| crystal | space group | system | functional | remark | average volume per atom [A^3/atom] | measured |
|---|---|---|---|---|---|---|
| YNiCu | Pmma | - | MACE-MPA-0 (machine-learned potential) | - | 18.1 | - |
| Sn₂GeSeTe₂ | P3m1 | -2% isotropic strain within the (0001) plane | DFT-HSE06 | - | 28.8 | - |
| RuCrIr₆ | P4/mmm | - | DFT-PBEsol | not the ground state | 13.7 | - |
| NaCl-type gallium nitride | - | - | r2SCAN+SOC | - | 9.4 | GaN (P63mc): volume 11.52 Å³/atom (diffraction) |
| ordered MgSn₀.₅Si₀.₅N₂ | I-42m | -0.5% uniaxial deformation along [001] | DFT-HSE06 | - | 12.0 | - |
| HgN₄H₈Cl₂ | C2/m | - | DFT-PBEsol | - | 10.2 | - |
| FeCo₄Pd₂Pt₃ | Pmm2 | pressurized to 10 GPa | DFT-PBEsol | - | 12.4 | - |
| Ge₂Te₃ | P-31m | +1% uniaxial deformation along [0001] | r2SCAN+rVV10 | - | 29.8 | - |
| Ir3NiSi2 | Fmmm | - | DFT-r2SCAN | - | 14.3 | - |
| ordered Sc₀.₂₅In₀.₂₅Al₀.₅N | Cmmm | - | DFT-r2SCAN | - | 10.4 | - |
| Sc₂Al₃P₃S₃ | Pmm2 | - | PET-OMat-S (machine-learned potential) | - | 24.3 | - |
| Gd2Mn2O7 | C2/m | -3.6% uniaxial strain along [100] | DFT-r2SCAN | - | 14.7 | - |
| Cs₂AlH₅ | P4/mmm | - | DFT-PBEsol | - | 18.9 | - |
| CaAg₆Pb₂ | P4/mmm | - | DFT-HSE06 | - | 22.7 | - |
| BeZnSnGeP₄ | C2 | - | DFT-PBEsol | doubtful: it relaxed to a cell whose proportions differ from the given one's by over 8% | 19.7 | - |
| MnPtCoAl | F-43m | - | SevenNet-0 (machine-learned potential) | - | 13.5 | - |
| Co2Ag2Ir3 | Cm | - | DFT-r2SCAN | doubtful | 14.5 | - |
| γ-molybdenum monocarbide | P-6m2 | - | DFT-PBEsol | - | 10.2 | - |
| Zr₄PtCu | I422 | -1% isotropic strain within the (100) plane | DFT-r2SCAN | - | 19.5 | - |
| platinum | R-3m | -1% isotropic strain within the (0001) plane | DFT-r2SCAN | - | 15.2 | unstrained Pt (Fm-3m): volume 15.09 Å³/atom (diffraction) |
| Mg6Cd2Zn4Te3S9 | Pm | - | DFT-PBEsol | - | 24.0 | - |
| Ni₅SnS₂ | I4/mmm | - | r2SCAN+rVV10 | - | 14.2 | - |
| A15 Cr₃Ir | - | -1.5% isotropic strain within the (001) plane | mBEEF | - | 11.6 | unstrained Cr3Ir (Pm-3n): volume 12.85 Å³/atom (diffraction) |
| Ti2In | Cmcm | - | MACE-MPA-0 (machine-learned potential) | - | 18.6 | - |